First-principles data

When CoCuAl3 in P3m1 (+2% biaxial strain in the (11-20) plane, other dimensions held) is calculated with DFT-PBEsol, the electronic density of states near the Fermi level (within about 0.2 eV) is 0.285 states/eV per atom and the mean biaxial stress (tension positive) is 5.934 GPa.

When CaZn$_2$Sb$_2$ in #164 (+3% biaxial strain parallel to (0001)) is calculated with DFT (LDA), the calculated band-gap energy is 0.00 eV. In the lab, unstrained CaZn2Sb2 (P-3m1) shows a band gap of 0.26 eV (polycrystal, thermal gap from the Seebeck maximum).

We ran DFT-PBEsol on Ca$_3$NP in #221 and found that its ρ is 2.694 g cm⁻³, its average nearest-neighbour interatomic distance is 2.528 Å, its a is 4.670 Å and its average Ca-site bond length (2 nearest neighbors) is 2.335 Å. In the lab, Ca3NP (Pm-3m) shows a = 4.73 Å (diffraction).

We ran SevenNet-l3i5+D3(BJ) (machine-learned potential) on Na$_2$ZnHfO$_4$ in #12 (+1.2% [010]/[100] shear strain) (remark: without LO-TO splitting) and found that its ω$_{max}$(Γ) is 603 cm-1.